DFT results

At the r2SCAN+U level, SrCa3Cr4O8 (strontium calcium chromium oxide) in P4/mmm shows a density of 4.52 g/cm³ and an energy above competing phases of 84 meV/atom.

At the a Pourbaix diagram (r2SCAN, with tabulated energies of ions and oxides) level, Hg2W9O27 in Cmc21 (pH: 7) shows a driving force to decompose in water at pH 7 and 1.23 V of 0.11 eV per atom, a share of its atoms other than O and H that dissolve or leave as gas at pH 7 and 1.23 V of 100 % and a volume of the solids with oxygen that it turns into at pH 7 and 1.23 V, over its own of 0.0.

At the r2SCAN+U level, KSrTiOsO6 in F-43m shows a net moment per magnetic atom with spins free to turn of 0.00 μB.

At the r2SCAN+rVV10 level, SnNb2O7 (tin niobium oxide) in P21/c shows a formation energy of -2.64 eV per atom.

According to r²SCAN, Cu5AlO4 (copper aluminum oxide) in P-1 has a largest atomic moment of 0.57 μB, a magnetisation of 0.00 T, a size of the spin polarisation at Fermi level of 0.00 % and a lead of parallel spins over the best other order of -36 meV per magnetic atom.

According to r²SCAN, Fe3SeS2 in P-62m has a shear modulus of 17 GPa and a Young's modulus of 48 GPa.

According to r²SCAN, the (0001) surface plane of In2Zr3TiS8 (indium zirconium titanium sulfide) in R-3m has a surface energy of 0.06 J/m².

At the HSE06 level, NiTh2SnF4 in R3m shows a volume of 15.9 Å³ per atom.